{"compound": "hexagonal V₂GaC", "space_group": "P6₃/mmc", "method": "r2SCAN", "volume [Å³/atom]": 11.8}
{"compound": "trigonal ordered Mg₀.₁₂₅Cd₀.₈₇₅O", "space_group": "P3m1", "method": "r2SCANh", "volume [Å³/atom]": 15.5}
{"compound": "ScTi2N3", "space_group": "Immm", "method": "r2SCAN", "volume [Å³/atom]": 10.1}
{"compound": "Ta3Al", "space_group": "Pm-3n", "method": "r2SCAN", "volume [Å³/atom]": 17.4}
{"compound": "La3RhSn", "space_group": "Pnma", "method": "r2SCAN", "volume [Å³/atom]": 30.7}
{"compound": "Ruddlesden-Popper Ba₂SnO₄", "space_group": "I4/mmm", "experiment": "volume 16.17 Å³/atom (diffraction)", "method": "r2SCAN+rVV10", "volume [Å³/atom]": 16.2}
{"compound": "triclinic Mn₂Fe₃Al₄", "space_group": "P1", "method": "r2SCAN", "volume [Å³/atom]": 13.2}
{"compound": "tetragonal CeIrSi₃", "space_group": "I4mm", "method": "r2SCAN", "volume [Å³/atom]": 17.6}
{"compound": "KUO3", "space_group": "Pm-3m", "method": "r2SCAN+U", "volume [Å³/atom]": 16.0}
{"compound": "trirutile ZnSb₂O₆", "experiment": "volume 11.19 Å³/atom (diffraction)", "method": "r2SCAN", "volume [Å³/atom]": 11.3}
{"compound": "rhombohedral ordered Hf₀.₇₅Zr₂.₂₅O", "space_group": "R32", "method": "r2SCAN", "volume [Å³/atom]": 17.8}
{"compound": "orthorhombic TiGeTe₄", "space_group": "Cmc2₁", "method": "vdW-DF3-opt2", "volume [Å³/atom]": 27.7}
{"compound": "K2Cd3GeAs4", "space_group": "Ibam", "method": "r2SCAN", "volume [Å³/atom]": 27.3}
{"compound": "orthorhombic Sc₄Sb₃Te", "space_group": "Cmmm", "method": "r2SCAN+rVV10", "volume [Å³/atom]": 25.2}
{"compound": "cubic GeV₂O₇", "space_group": "Pa3̄", "method": "HSE06", "volume [Å³/atom]": 14.6}
{"compound": "Ca2Pt3Si5", "space_group": "Ibam", "method": "r2SCAN", "volume [Å³/atom]": 17.2}
{"compound": "monoclinic Ru₂O₅", "space_group": "C2/c", "method": "r2SCAN", "volume [Å³/atom]": 10.6}
{"compound": "monoclinic Li₃Mn₂Cl₈", "space_group": "P2/c", "method": "r2SCAN+U+rVV10", "volume [Å³/atom]": 20.3}
{"compound": "cubic MgSiO₃ perovskite", "experiment": "MgSiO3 (Pbca): volume 10.41 Å³/atom (diffraction)", "method": "r2SCAN", "volume [Å³/atom]": 8.5}
{"compound": "tetragonal MgBeS₂", "space_group": "I4̄2d", "method": "r2SCAN", "volume [Å³/atom]": 18.1}
{"compound": "Ca4PdO6", "space_group": "R-3c", "method": "r2SCAN+rVV10", "volume [Å³/atom]": 12.5}
{"compound": "wolframite-type MgWO4", "space_group": "P2/c", "experiment": "volume 11.00 Å³/atom (diffraction)", "method": "r2SCAN+U", "volume [Å³/atom]": 10.9}
{"compound": "orthorhombic In₄Se₃", "space_group": "Pnnm", "method": "r2SCANh", "volume [Å³/atom]": 28.7}
{"compound": "InGeS3", "space_group": "P-31m", "method": "r2SCAN+rVV10", "volume [Å³/atom]": 22.5}